Simulation summary

According to DFT-LDA, Ca3NbAu4 (P4/mmm) has a density of states within about 0.2 eV of the Fermi level of 0.821 states/eV per atom.

According to DD-PBE0, Rb3TaTe4 (I-43m) (+2.4% biaxial strain in the (001) plane) has a calculated band gap of 2.6 eV.

At the PET-OMAD-S (machine-learned potential) level, Ir7In (Fm-3m) shows a volume of 15 Å³/atom.

At the SevenNet-l3i5 (machine-learned potential) level, Cs3SO4F (P-43m) shows a lowest optical phonon at the zone centre (negative if imaginary) of 22.82 cm⁻¹.

According to r2SCAN meta-GGA, Ge3SnSe2Te2 (P4mm) (-0.8% uniaxial strain along [110]) has a volume of 26 Å³/atom.

When unstrained MoP (P-6m2) is measured, the band gap is 0 eV (a metal, no gap). According to WC, molybdenum phosphide (MoP) (P63/mmc) (+2% biaxial strain in the (0001) plane) has a calculated band gap of 0.0 eV.

According to SCAN, PbZnSe2 (R-3m) (at 1.5 GPa) has a density of states within about 0.2 eV of the Fermi level of 0.033 states/eV per atom.

At the HSE06 hybrid DFT level, AgMnS2 (P63/mmc) (on the lattice of AgNiS2) (remark: doubtful) shows a calculated band gap of 1.3 eV.

According to HSE06 hybrid DFT, SnHg3S4 (P-43m) (-1% biaxial strain in the (001) plane) has a calculated smallest direct gap of 1.622 eV, an energy relative to the unstrained cell of 0.645 meV/atom and a mean in-plane stress, positive in tension of -0.372 GPa.

According to OFR2, B20 cobalt monosilicide has a volume of 11 Å³/atom.

At the DFT-LDA level, PdNiCuSn (Pmmm) shows a volume of 14 Å³/atom.

At the r2SCAN meta-GGA level, CuGe4Se3Te2 (I4mm) (at 2 GPa) shows a change in volume of -3.877 %.

In the lab, FeGe (P6/mmm) shows a band gap of 0 eV (hexagonal kagome (CoSn type), metallic, no gap). According to PBEsol+DMFT, B35 iron germanide has a calculated band gap of 0.0 eV.

According to MACE-MPA-0 (machine-learned potential), RhPt4Ag3 (P3m1) has a bulk modulus of 154 GPa.

According to HSE06 hybrid DFT, Co5Al3 (P3m1) has a calculated band gap of 0.0 eV.

At the DFT (PBEsol) level, rock-salt GeC (Fm-3m) shows a density of states within about 0.2 eV of the Fermi level of 0.423 states/eV per atom, a mean Fermi velocity of 6.991 10⁵ m/s and an energy relative to the R3m structure of 786.1 meV/atom.